DFT results

- PbLi$_2$Si (P6$_3$/mmc), at 2 GPa: PW91 V/N 21.6 Å³/atom
- La2RuAlO6 (P4/mmm): PET-OMAD-S (machine-learned potential) V/N 11.6 Å³/atom
- GaAgTe$_2$ (Ama2): PET-OMat-S (machine-learned potential) V/N 32.1 Å³/atom; vs lab value: GaAgTe2 (I-42d): volume 29.51 Å³/atom (diffraction)
- Sn2PO4Cl (Ama2), -1.6% biaxial strain in the (001) plane: PET-OMAD-S (machine-learned potential) V/N 16.9 Å³/atom; vs lab value: unstrained Sn2PO4Cl (Ama2): volume 17.37 Å³/atom (diffraction)
- ZrVF6 (Fm-3m): GGA-PBE V/N 17.1 Å³/atom; vs lab value: volume 16.74 Å³/atom (diffraction)
- CuLi$_2$CsS$_2$ (P$\bar{6}$m2): GGA-PBEsol V/N 22.0 Å³/atom
- 15R-SiC: MEAM (force field) V/N 10.4 Å³/atom; vs lab value: SiC (P3m1): volume 10.33 Å³/atom (diffraction)
- SnIn$_2$AgAu$_4$ (Pmm2), -0.75% uniaxial strain along [100]: PET-OMAD-S (machine-learned potential) V/N 19.7 Å³/atom
- AlMn$_3$ (I4/mmm), -1% biaxial strain in the (001) plane: r²SCAN V/N 13.2 Å³/atom
- fluorite-type NiSi$_2$: GGA-PBE V/N 13.5 Å³/atom; vs lab value: volume 13.17 Å³/atom (diffraction)
- ordered Sn$_{0.5}$Ge$_{0.5}$ (P3m1), -2.4% uniaxial strain along [0001]: GGA-PBEsol V/N 28.2 Å³/atom
- YB$_4$ (P4/mbm): DFT-LDA V/N 9.8 Å³/atom; vs lab value: volume 10.16 Å³/atom (diffraction)